Experimentally, La2CuO4 (Cmce) has a volume of 13.63 Å³/atom (diffraction). Within DFT (r2SCAN), T′-La2CuO4 in I4/mmm is found to have a mean atomic volume of 14.4 Å3/atom.

CsTlCaSi4O10 in P-1 was studied in r2SCAN+rVV10, where its mean atomic volume equals 15.8 Å3/atom.